Calculated properties

At the MS-PBEl level, Al₃Ir₇ (C2/m) (biaxially strained by +1% in the (010) plane) shows a DOS near EF (about ±0.2 eV) of 0.552 states/eV per atom.
According to AM05, Pd₂PtCoSi₅ (P3m1) has a DOS near EF (about ±0.2 eV) of 0.378 states/eV per atom.
At the PBE+U level, Ga₃Ni₂LiO₈ (Cm) shows a cell parameter a of 10.14 Å, a b-axis length of 5.888 Å, a unit-cell edge length c of 5.875 Å and an angle between the a and c axes of the conventional cell of 124.2 °.
According to SG4, ScO₃ (Cmcm) has an atomic volume of 9.7 Å^3/atom.
At the hybrid DFT (HSE06) level, NiIn₂Co₅ (R3m) ((101̄0) biaxial strain, ε∥ = +2%, ε⊥ = 0) (remark: doubtful: the cells may be in different spin or electronic states, so their differences needn't come from the stated change) shows a DOS near EF (about ±0.2 eV) of 0.199 states/eV per atom, a spin polarization near the Fermi level of 11.43 % and a highest spin moment of any atom of 2.359 μ_B.
At the DFT (PBEsol) level, CaMnAlIn2 (P4/mmm) (on the lattice of BaMnAlIn2) shows an average nearest-neighbor distance ⟨dNN⟩ of 2.654 Å and a Ca-site bond length averaged over the 12 nearest neighbours of 3.498 Å.
In experiments on NiTiO3 (hexagonal, R-3), the density is 5 g/cm³ (298 K). At the DFT (r2SCAN) level, nickel titanate (R32) (R32 ordering, 88% unlike pairs) (remark: not the ground state) shows a cell parameter a of 5.003 Å, a unit-cell edge length c of 27.64 Å, a density of 5.141 g cm⁻³ and an average nearest-neighbor distance ⟨dNN⟩ of 1.955 Å.
At the r2SCAN+D3(BJ) level, CClP (I4mm) shows an atomic volume of 32.1 Å^3/atom.
At the DFT (r2SCAN) level, Bi₂FeCoO₈ (Cmmm) shows a longest Co–neighbour distance in the first coordination sphere of 2.081 Å.
According to GW (G0W0 from r2SCAN), C8H7IO2Ru (P-1) has a calculated bandgap of 4.67 eV.
Measurements on SO2 (phase not stated) find a density of 1.928 g/cm³ (82 K). At the r2SCAN+D3(BJ) level, sulfur dioxide (P4₂/mbc) shows a density of 2.597 g cm⁻³, an average nearest-neighbor distance ⟨dNN⟩ of 1.516 Å, a cell parameter a of 8.275 Å, a unit-cell edge length c of 4.785 Å and a S-site bond length averaged over the 3 nearest neighbours of 1.591 Å.
At the MS0 level, Ni₂WTiHf₂Si₆ (Cm) (remark: doubtful: it includes the strain energy of another functional's geometry) shows a formation energy per atom of -0.29 eV atom⁻¹.
At the r2SCAN+D3(BJ) level, C16H10HgN4O2 (P-1) shows a directional harmonic mean hole mass ⟨1/mh*⟩⁻¹ of 1.753 m_0, a VRH shear modulus G of 6.98 GPa, a VRH-averaged elastic modulus E of 18.35 GPa and a Poisson's ratio (Hill) of 0.314.
According to DFT (r2SCAN), Ni₂CoFe₄ (Fmm2) (biaxially strained by +2% in the (001) plane) has an atomic volume of 11.6 Å^3/atom.
At the r2SCAN+D3(BJ) level, Al₂CuIr (Cmme) (-1.6% [010] uniaxial strain) shows a DOS near EF (about ±0.2 eV) of 0.077 states/eV per atom, an energy relative to the unstrained structure of 3.422 meV atom⁻¹ and a uniaxial stress (+ tensile, − compressive) of -5.274 GPa.
At the PET-OMat-S (machine-learned potential) level, ordered SnSe₀.₇₅Te₀.₂₅ (Cmmm) (biaxially strained by -1.2% in the (010) plane) shows an atomic volume of 28.4 Å^3/atom.
At the DFT (PBEsol) level, CuMn2InS4 (I-42m) (on the lattice of CuMn2InSe4) shows a calculated bandgap of 0.77 eV.
According to RPA@r2SCAN, CoRh₂Nb (P4/mmm) (remark: doubtful: it includes the strain energy of another functional's geometry) has a formation energy per atom of -0.38 eV atom⁻¹.
According to DFT (r2SCAN), MnCs₃O₄ (I4̄2m) (remark: doubtful: two programs disagree under PBEsol) has an electron effective mass of 2.54 m_0.
According to DFT-LDA, CH₆F₆N₃As (R3̄m) has an electron effective mass of 1.10 m_0.
At the optB88-vdW level, HfReSe3Te (Pm) shows a DOS near EF (about ±0.4 eV) of 0.627 states/eV per atom.
According to r2SCAN+rVV10, PbIn₂Cl₂Br₂ (C2/m) (biaxially strained by -1.2% in the (001) plane) has a cell parameter a of 15.19 Å, a b-axis length of 4.231 Å, a unit-cell edge length c of 7.793 Å, a density of 4.826 g cm⁻³, an average nearest-neighbor distance ⟨dNN⟩ of 2.977 Å and a min. Pb–1NN distance of 2.892 Å.
According to SCAN, Pt₇Zr₄Ge₆ (Im3̄m) has a calculated bandgap of 0.00 eV.
Experimentally, C10H12O8 (P-1) at ambient pressure has a volume of 9.75 Å³/atom (110 K, diffraction). According to r2SCAN+D3(BJ), C10H12O8 (P-1) (at 3 GPa) has an atomic volume of 8.2 Å^3/atom.
According to PET-OMat-S (machine-learned potential), Hg2MgZn3S6 (Pm) has a bulk modulus B0 of 58 GPa.
According to DFT-LDA, CuAgNiCo (Pmm2) (+0.5% [001] uniaxial strain) has an orbital part of the moment on the most strongly magnetic element of 0.112 μ_B, an energy relative to the unstrained structure of 0.145 meV atom⁻¹ and a uniaxial stress (+ tensile, − compressive) of 0.916 GPa.
At the MACE-MPA-0 (machine-learned potential) level, Sn₂FeBa₃O₉ (P3̄m1) (under an applied pressure of 10 GPa) shows an atomic volume of 13.3 Å^3/atom.
According to rVV10, C₁₄H₄I₆N₄ (P1̄) (remark: without LO-TO splitting) has a highest phonon wavenumber at q = 0 (without LO–TO splitting) of 3103 1/cm.
According to optB88-vdW+U, HgFeCd₂Te₄ (Pmm2) has a highest spin moment of any atom of 3.626 μ_B.
At the RPA@r2SCAN level, ordered Ba₀.₅Sr₀.₅WO₄ (I4̄) shows a formation energy per atom of -2.80 eV atom⁻¹.
According to hybrid DFT (HSE06), CoNb (Pnma) has a DOS near EF (about ±0.4 eV) of 0.664 states/eV per atom and an E − E(Pmma) of 5.42 meV atom⁻¹.
According to DFT (PBEsol), Au₁₁Mn₃ (C2/m) has an atomic volume of 16.3 Å^3/atom.